Benchmark for KScF4 (C2/m)

Volume: calculated: r²SCAN 16.71 Å³/atom | experiment: 16.71 Å³/atom (293 K, diffraction)